Compound & Space group & System & Method & Remark & Result & expt. \\
\hline
Al5Mo3 & Fmm2, orthorhombic & in the Ti3Al5 lattice & AM05 & - & N(E) within ~0.2 eV of E_F 0.516 states/eV per atom & - \\
LuAgOS & Cmme & - & r²SCAN+D3(BJ) & doubtful & hole effective mass (harmonic mean over directions) 0.665 m_0 & - \\
CuGaO6W2 & R3, rhombohedral & - & PBEsol+DMFT & - & calculated E_gap 0.0 eV & - \\
Cd3Mg3S2Se4 & P3m1, trigonal & - & r2SCAN meta-GGA & - & heat of formation -1.1 eV per atom & - \\
AlIrS & Pmn2_1, orthorhombic & - & DD-PBE0 & - & calculated E_gap 0.9 eV & - \\
C4Mo2SiTi & P3m1, trigonal & - & TM & - & heat of formation 0.1 eV per atom & - \\
GaIn4Pd & P4/mmm, tetragonal & - & DFT-LDA & doubtful & N(E) within ~0.2 eV of E_F 0.326 states/eV per atom & - \\
PdCu5 & P-62m & - & r2SCAN meta-GGA & - & electrical resistivity at 300 K 3 uOhm cm & - \\
PbS4Sr3 & P4/mmm, tetragonal & - & DFT (PBEsol) & - & C13 18.40 GPa; C33 126.7 GPa; C44 21.88 GPa; isotropic Poisson ratio (VRH) 0.251; longitudinal sound velocity v_l (polycrystalline) 4.576 km/s; polycrystalline shear wave velocity 2.638 km/s & - \\
Ge2SiSn & P3m1, trigonal & - & r2SCAN meta-GGA & - & average volume per atom 25 A^3/atom & - \\
AcLaS2Se2Tl2 & P2/m, monoclinic & +1.5% shear deformation between [010] and [100] & r²SCAN+SOC & - & E_strain 0.545 meV per atom; shear stress 0.365 GPa & - \\
Ca3GeO & Imma, orthorhombic & +0.75% (001) biaxial strain & r²SCAN+D3(BJ) & - & average volume per atom 21 A^3/atom & unstrained Ca3GeO (Pm-3m): volume 21.14 Å³/atom (diffraction) \\
half-Heusler GePtTi & - & - & vdW-DF-C09 & - & average volume per atom 17 A^3/atom & - \\
InSbSn & P3m1, trigonal & uniaxial strain ∥ [0001]: +1.5% & DFT-LDA & - & average volume per atom 28 A^3/atom & - \\
WMoSi2C4 & P3m1 & +2% uniaxial strain along [0001] & HISS & - & N(E) within ~0.2 eV of E_F 0.227 states/eV per atom; E_strain 6.879 meV per atom; uniaxial stress (tension positive) 9.888 GPa & - \\
InN3W & P2_1/m, monoclinic & - & rev-vdW-DF2 & - & calculated minimum vertical band gap 1.676 eV & - \\